First-principles data

When monoclinic ZrPtAs2Cl2 in P2/m, #10 (at 6 GPa) is calculated with PBE+D3(BJ), the theoretical band gap is 0.00 eV.
We ran rev-vdW-DF2 on WMoTe4 in P-6m2 (+1% biaxial strain in the (0001) plane) and found that its mean electron effective mass is 0.48 m_e.
When zinc-blende gallium bismide (biaxial ε_∥ = -3%, (110) plane) is calculated with RPBE, the theoretical band gap is 0.00 eV.
When orthorhombic Co2Ni3Si10 in Immm, #71 (uniaxially strained by +3% along [100]) is calculated with r2SCAN meta-GGA, the longest distance from Co to its first shell of neighbours is 2.326 Å and the mean transverse strain is -0.776 %.
We ran DFT-LDA on tetragonal Sr2ZrSnO6 in P4/mbm, #127 (remark: doubtful: it includes the strain energy of another functional's geometry) and found that its energy relative to the I4/m order is 9.878 meV/atom.
We ran DFT-LDA on NbCrC in P3m1 and found that its volume is 11.4 Å³/atom.
When hexagonal molybdenum monophosphide (MoP) in P6_3/mmc, #194 is calculated with MACE-MPA-0 (machine-learned potential), the volume is 14.2 Å³/atom. Measurements on MoP (P-6m2) find a volume of 14.35 Å³/atom (diffraction).
When WMoSeTe3 in P3m1 (-3% biaxial strain in the (0001) plane) is calculated with rev-vdW-DF2 (remark: doubtful), the energy relative to the unstrained cell is 24.42 meV/atom.
When rhombohedral Mn2NiCdSb2 in R3m, #160 (-3% biaxial strain in (10-10), no Poisson relaxation) is calculated with DFT (PBEsol) (remark: doubtful), the energy relative to the unstrained cell is 17.40 meV/atom.
We ran PBE+D3(BJ) on W4Se7Te in Cm (+0.8% uniaxial strain along [010]) and found that its lattice constant a is 26.51 Å, its lattice constant b is 3.334 Å, its lattice constant c is 5.715 Å, its density is 9.533 g/cm³, its mean distance to the nearest neighbour is 2.550 Å and its shortest distance from W to its first shell of neighbours is 2.531 Å.
When cubic Zr3Cu in Pm-3m, #221 (uniaxially strained by -1% along [111]) is calculated with revPBE, the volume is 20.4 Å³/atom.
When HfTiO4 in P21212 is calculated with DFT (PBEsol), the lowest optical phonon at the zone centre (negative if imaginary) is 110.5 cm⁻¹, the mean electronic relative permittivity is 6.099 and the long-wavelength refractive index (mean over directions) is 2.470. Measurements on HfTiO4 (orthorhombic, Pbcn) find a refractive index of 2.08 (film, at 550 nm, as deposited, XPS Hf:Ti 0.48:0.52).
When cubic cadmium(II) oxide (CdO) in F-43m, #216 is calculated with PBE+D3(BJ), the volume is 16.7 Å³/atom. When CdO (Fm-3m) is measured, the volume is 12.95 Å³/atom (diffraction).
When Mg11La5Co6 in Cmmm is calculated with DFT (PBE), the volume is 22.1 Å³/atom.
When Ni2In3 in P-3m1 is calculated with r2SCAN meta-GGA (remark: doubtful: it includes the strain energy of another functional's geometry), the formation energy is -0.22 eV/atom. In experiments on it, the formation enthalpy is -103.6 kJ/mol (298.15 K, experimental value quoted from Schmid).
When trigonal Ti3Nb3Al2C4 in P-3m1, #164 (biaxial ε_∥ = -1%, (0001) plane) is calculated with PET-OMAD-S (machine-learned potential), the energy relative to the unstrained cell is 2.867 meV/atom and the mean in-plane stress, positive in tension is -3.671 GPa.